Computed values

Q: What does PET-OMat-S (machine-learned potential) give for CsAu (space group Pm$\bar{3}$m, #221) (ε$_{biax}$ = +0.5% in the (001) plane)?
A: The atomic volume is 42 Å3/atom.
As measured, unstrained CsAu (Pm-3m) has a volume of 38.60 Å³/atom (293 K, diffraction).

Task: estimate the PBE0@PBE result for SrMg$_{3}$O$_{4}$ (space group Pm$\bar{3}$m, #221).
Answer: theoretical band-gap energy 4.5 eV

Q: What does r2SCAN give for Ir$_{2}$Sb (space group Fm$\bar{3}$m, #225)?
A: The lowest ω$_{opt}$(Γ) (< 0 if imaginary) is 156.2 cm⁻¹, the electron-phonon mass enhancement parameter λ is 0.192 and the electron MFP at room temperature is 24.10 nm.

Q: What does PW91 give for BeTe (space group F-43m) (+2% uniaxial strain along [111], other dimensions held)?
A: The conduction-band effective mass is 0.38 m0.

Q: What does LDA give for GaAlSb$_{2}$ (space group P$\bar{4}$m2, #115) (ε$_{biax}$ = +2.4% in the (001) plane) (remark: doubtful: the gap is so narrow that the bands may be crossed or inverted)?
A: The theoretical band-gap energy is 0.0 eV.

Q: What does GW (G₀W₀@PBE) give for LiBaAs (space group P6$_{3}$/mmc, #194)?
A: The theoretical band-gap energy is 1.3 eV.

Q: What does r2SCAN+rVV10 give for Ni$_{2}$B (space group I4/mcm, #140)?
A: The c-axis resistivity–mean free path product is 5.870 10⁻¹⁶ Ω m².

Q: What does PET-OMat-S (machine-learned potential) give for gamma-TiCu (space group P4/nmm, #129)?
A: The atomic volume is 14 Å3/atom.
In experiments on it, the volume is 14.22 Å³/atom (diffraction).

Task: estimate the r2SCAN result for MoTi2N3 (space group I4/mmm) (on the lattice of ZrTi2N3).
Answer: electronic density of states near the Fermi level (within about 0.2 eV) 0.551 states/eV per atom, free-carrier plasma energy averaged over all directions 6.243 eV, intraband plasma energy for polarisation parallel to the c axis 4.037 eV, (ρλ)_avg over directions 6.974 10⁻¹⁶ Ω m², product of resistivity and electron mean free path in the ab plane 5.544 10⁻¹⁶ Ω m² and c-axis resistivity–mean free path product 14.41 10⁻¹⁶ Ω m²

Task: estimate the PBEsol result for IrO2 (space group P42/mnm) (+2.4% biaxial strain in the (001) plane, other dimensions held).
Answer: electrical resistivity at 300 K 10 μΩ-cm
Measurements on unstrained IrO2 (rutile, P42/mnm) find a resistivity of 49 μΩ cm (300 K).

Q: What does r2SCAN give for SrZn$_{2}$Sb$_{2}$ (space group P$\bar{3}$m1, #164) (+4.5% equibiaxial strain in (0001), other strain components zero)?
A: The mean distance to the closest neighbouring atom is 2.929 Å, the shortest Sr nearest-neighbour distance is 3.448 Å and the longest Sr–X distance (X = first-shell neighbor) is 3.448 Å.

Task: estimate the PBE result for Nb$_{2}$ZrCN$_{2}$ (space group P3m1, #156) (remark: doubtful: it includes the strain energy of another functional's geometry).
Answer: formation energy per atom -1.1 eV atom⁻¹